Simulation summary

| crystal | symmetry | system | functional | remark | result | experiment |
|---|---|---|---|---|---|---|
| Bi(HF2)3 | Pm-3 | - | an optimally tuned hybrid (PBE-based, with a spin-orbit correction) | - | calculated optimally tuned hybrid-functional separation between the lowest direct gap and the fundamental gap 0.18 eV | - |
| BiClF2 | Cm | - | a switching path | - | intrinsic coercive field 21.4 MV/cm | - |
| Cs2TiAs2 | Ibam | - | DFT-r2SCAN | - | high-frequency dielectric constant 8.05 | - |
| Cu2OF3 | P-1 | - | DFT-r2SCAN | - | magnetic moment per atom 0.17 Bohr magnetons per atom | - |
| Nb2O4(TeO3) | P212121 | - | r²SCAN+D4 | - | average volume per atom 13.4 Å³ per atom | - |
| NaLiCu2Te2 | R3m | - | DFT-HSE06 | - | ΔHf -0.64 eV per atom | - |
| HfNbMo4 | P4/mmm | - | DFT-PBEsol | - | phonon contribution to the resistivity at T = 300 K along the best-conducting axis 4.81 μΩ cm; ratio of the resistivity along the least conductive direction to that along the most conductive 2.07; phonon contribution to the electrical resistivity at 77 K (Ziman formula) 0.73 μΩ cm; temperature coefficient of the phonon-limited resistivity at 300 K 0.374 % per K; Drude transport lifetime τtr at T = 300 K 19.7 fs; plasma frequency (PBEsol) 6.53 eV | - |
| Rh2FeGa | Fm-3m | - | DFT-PBE | - | average volume per atom 13.7 Å³ per atom | - |
| zircon-type ScPO4 | I41/amd | - | r²SCAN, of the electrons alone, at long wavelengths | - | real part of the refractive index 1.883; birefringence 0.128 | - |
| YZr2TaO8 | I-42m | - | DFT-r2SCAN | - | average volume per atom 11.8 Å³ per atom | - |
| YRh3H | Pm-3m | - | DFT-r2SCAN | - | average volume per atom 13.3 Å³ per atom | - |
| defect chalcopyrite Hg2SnSe4 | I-4 | - | DFT-r2SCAN | - | r2SCAN-calculated ε_inf 8.95 | - |
| MgHfBi | I4/mmm | - | DFT-r2SCAN | - | magnetic moment per atom 0.00 Bohr magnetons per atom | - |
| Cu2CdGeS4 | Pc | - | r²SCAN+rVV10 | without LO-TO splitting | highest optical phonon frequency at Γ 382 1/cm | Cu2CdGeS4 (Pmn21): highest zone-centre phonon 388 cm⁻¹ (powder, 295 K, micro-Raman) |
| TeSeO4 | P42/m | - | DFT-r2SCAN | - | density ρ 4.75 g/cm³; energy above the convex hull of competing phases 26 meV per atom; E_coh per atom 3.57 eV per atom | TeSeO4 (Cc): density 4.927 g/cm³ (X-ray diffraction) |
| SbF3 | Aea2 | - | DFT-r2SCAN | - | density ρ 4.54 g/cm³; energy above the convex hull of competing phases -78 meV per atom; E_coh per atom 3.77 eV per atom | SbF3 (Ama2): cohesive energy 3.66 eV per atom (heats of formation); SbF3 (orthorhombic, Ama2): density 4.379 g/cm³ (294 K) |
| MgGe2Sb2S2 | P-3m1 | - | r²SCAN+rVV10 | - | magnetic moment per atom 0.00 Bohr magnetons per atom | - |
| RbAuP | C2/m | - | r²SCAN+rVV10 | - | magnetic moment per atom 0.00 Bohr magnetons per atom | - |
| PdCl2 | Pnnm | - | DFT-PBE | - | calculated min. direct gap 1.29 eV | - |
| NaScCl4 | P2/m | - | HSE06+D3 | - | magnetic moment per atom 0.00 Bohr magnetons per atom | - |
| BaNiCuP2 | I-4m2 | wavelength: 633, thickness: 10 | PBEsol, from the optical spectrum | - | plasma frequency of the Drude term 4.38 eV | - |
| Li2Sr2MgTl5 | P4/mbm | - | DFT-r2SCAN | - | magnetic moment per atom 0.00 Bohr magnetons per atom | - |
| RbInP2S6 | P312 | - | DFT-HSE06 | - | energy above the convex hull of competing phases -24 meV per atom | - |
| Zn5Sb2Br4 | C2 | - | r²SCAN+rVV10 | - | dimensionless Fröhlich parameter α (electrons) 0.91; large-polaron binding energy Ep (electrons) 16.5 meV; Fröhlich coupling constant for holes 2.14; hole Fröhlich polaron binding energy E_pol 39.6 meV; static dielectric constant used in the polaron calculation 10.5; mean longitudinal optical phonon energy ħω_LO 18 meV | - |
| Cs2NiP | P-6m2 | - | r²SCAN+rVV10 | - | ΔHf -0.34 eV per atom | - |
| In2O2IBr | Pmm2 | - | DFT-HSE06 | - | calculated band gap 1.96 eV | - |
| HgZn2S3 | Cmc21 | - | an optimally tuned hybrid (PBE-based, with a spin-orbit correction) | - | calculated optimally tuned hybrid-functional separation between the lowest direct gap and the fundamental gap 0.00 eV | - |
| SrCuSbOS2 | P21/m | - | DFT-HSE06 | - | calculated min. direct gap 2.41 eV | - |
| Li2AlSn4 | P4/mbm | - | DFT-r2SCAN | - | average volume per atom 22.1 Å³ per atom | - |
| Li3Ge | Fm-3m | wavelength: 555, thickness: 10 | DFT-PBEsol | - | reflectivity difference ΔR between polarisations at λ = 555 nm 0 points | - |
| CsCuO2 | Cmcm | - | strained cells' levels (r²SCAN, without spin-orbit coupling) | - | hole deformation potential Ξh 1.2 eV | - |
| RbTl2BSe3 | P213 | - | r²SCAN+rVV10 | - | density ρ 5.81 g/cm³; energy above the convex hull of competing phases 38 meV per atom; E_coh per atom 3.44 eV per atom | - |